Computed values

PBEsol predicts that ordered Ga0.6Al0.4As(010) in Cm, #8 (6.0 Å film) has a specific surface energy of 0.78 J/m^2.
revPBE+D3(BJ) predicts that ordered Zn0.4Cd0.6S0.6Se0.4 in Cm, #8 has a conduction-band effective mass of 0.11 mₑ.
r2SCAN gives Li on the Hg site in ordered Cd0.25Hg0.25Zn0.5Se0.5S0.5 in Pm, #6 (1 in 4) a ΔE_sub of -1.32 eV.
PBEsol predicts that NaGaTe2 in I4/mcm, #140 (remark: doubtful: the gap is so narrow that the bands may be crossed or inverted) has a calculated lowest direct bandgap of 0.214 eV.
EAM (force field) predicts that Fe2CoNi2 in I4/mmm, #139 has a wavenumber of the lowest-lying optical phonon at the Brillouin zone centre (negative if imaginary) of 123.8 cm-1.
PBE predicts that CrSi(11-20) in P6_3/mmc, #194 (4.2 Å film) has an electron work function of 4.85 eV. Measurements on CrSi (P213) find a work function of 3.47 eV (298 K).
PBE gives ordered AlP0.6As0.4(11-20) in R3m, #160 (4.0 Å film) a nearest-neighbor distance averaged over all atoms of 2.339 Å, a film thickness measured between the outermost atomic centers of 2.608 Å and a shortest interatomic distance of 2.301 Å.
PBEsol+SOC predicts that Ta6GaGe in Pm-3, #200 has a density of states N(E) averaged over approximately EF ± 0.4 eV of 1.085 states/eV per atom.
PBE+D3 predicts that Sr2CaF6(11-20) in P-3m1, #164 (7.9 Å film) has an ionization potential (IP) of 6.20 eV.
r2SCAN gives a neutral Sn vacancy in ordered Sn0.125Ge0.125Si0.75 in R3m, #160 (32-atom cell) a mean outward displacement of first-shell atoms from the defect site of -0.238 Å and a displacement d_max of the most displaced host atom of 0.311 Å.
SevenNet-l3i5 (machine-learned potential) predicts that Ag11CuSn4 in Pmm2, #25 has a heat of formation of -0.01 eV atom⁻¹.
PBEsol predicts that the (110) face of diamond (C) (20.1 Å film, hydrogen-capped) has an ionization potential (IP) of 2.95 eV.
HSE06 gives Bi on the Mn site in H2MnO2 in C2/m, #12 (1 in 6) a calculated maximum gap around the Fermi energy of 1.295 eV, a calculated energy gap between occupied and unoccupied states of 1.256 eV, a total magnetic moment per cell of 4 μB and a largest on-site spin moment of 4.612 μB.
PBEsol predicts that Se on the Te site (next to 4 Zn) in MgZn2Te3 in P3m1, #156 (1 in 12) has a lattice parameter a of 4.337 Å, a length of lattice vector c of 10.74 Å, a mean dopant–neighbour distance over the 4 closest atoms of 2.510 Å and a relative change in volume per atom of -1.698 %.
r2SCAN gives a neutral Ti vacancy (site 1 of 2) in NbWTi2O8 in Pm, #6 (24-atom cell) a density of states N(E) averaged over approximately EF ± 0.4 eV of 0.143 states/eV per atom.
LDA predicts that Ru2Pt(001) in Immm, #71 (12.4 Å film) (remark: doubtful: it includes the strain energy of another functional's geometry) has a specific surface energy of 3.85 J/m^2.
PBEsol gives Li2CdCl4 in Fd-3m, #227 a maximum zone-centre phonon frequency ω_max of the modelled cell of 359.0 cm-1, a ν (Hill average) of 0.360, a longitudinal sound speed in the polycrystalline material of 4.018 km s⁻¹, a vt (polycrystal) of 1.881 km s⁻¹ and a Debye temperature from elastic constants of 228.3 K.
PBEsol gives Al on the Co site (4-fold site) in spinel Co3S4 (8.33% Al) a lattice parameter a of 9.233 Å, a mean dopant–neighbour distance over the 4 closest atoms of 2.258 Å and a relative change in volume per atom of 2.791 %.
SevenNet-0 (machine-learned potential) predicts that MnSnGe in P4/nmm (remark: not the ground state) has a wavenumber of the lowest-lying optical phonon at the Brillouin zone centre (negative if imaginary) of 54.24 cm-1.
PBE predicts that Au substituting for Mn in L12 MnPt3 in Pm-3m (1 in 8) has a ΔE_sub of 1.73 eV.
SevenNet-l3i5 (machine-learned potential) gives K3NaTeSeO6 in P3, #143 a cell volume per atom of 18.8 Å3/atom.
PBEsol predicts that the (11-20) surface of CdZnO2 in P3m1 (5.1 Å film) has a specific surface energy of 0.81 J/m^2.
PBEsol gives the (100) surface of Cs2FI in P4/mbm (17.4 Å film) a calculated energy gap of 2.57 eV.
PBE+D3(BJ) gives I on the Se site (site 1 of 3) in ordered WSe1.5Te0.5 in P-3m1, #164 (1 in 18) (remark: doubtful: the moment doesn't fit the electron count, so bands are partly filled on this k-mesh) a total magnetic moment per cell of 0.604 μB and a largest on-site spin moment of 0.100 μB.
PET-OMat-S (machine-learned potential) predicts that Fe on the In site (next to 1 As and 3 P) in ordered InAs0.5P0.5 in P3m1, #156 (1 in 18) has a ΔE_sub of 1.48 eV.
HSE06 predicts that CsKMnH6 in F-43m, #216 has a calculated maximum gap around the Fermi energy of 4.169 eV, a calculated energy gap between occupied and unoccupied states of 4.169 eV and a largest on-site spin moment of 3.252 μB.
PBEsol gives a neutral Ba vacancy in orthorhombic perovskite BaTiO3 (30-atom cell) (remark: doubtful: the moment doesn't fit the electron count, so bands are partly filled on this k-mesh) a total magnetic moment per cell of 1.331 μB and a largest on-site spin moment of 0.120 μB.
r2SCAN predicts that a (100)-cut slab of CsNa2BO3 (about 9 Å thick) has an ionization potential (IP) of 4.19 eV.
LDA predicts that a nanosheet of PbBr2 in R-3m, #166 (3 layers) has an E_vac − E_CBM of 4.68 eV.
MACE-MPA-0+D3(BJ) (machine-learned potential) gives the (110) surface of zinc-blende InSb in F-43m (18.2 Å film) a specific surface energy of 0.59 J/m^2.
PBE predicts that YTaO4 in I-4m2, #119 has a cell volume per atom of 14.9 Å3/atom. Experimentally, YTaO4 (P2/c) has a volume of 12.25 Å³/atom (diffraction).
MACE-MPA-0 (machine-learned potential) predicts that Fe3Ni2 in C2/m has a cell volume per atom of 11.6 Å3/atom.